Computed values

O3-NaRhO2 in R-3m, rhombohedral by DFT (PBEsol) (remark: doubtful) => reciprocal of the direction-averaged inverse hole effective mass 5.396 m0
B1 ZrN, under 5 GPa pressure by RPBE => volume per atom 12.1 Å³/atom [lab value: ZrN (Fm-3m) at ambient pressure: volume 11.99 Å³/atom (diffraction)]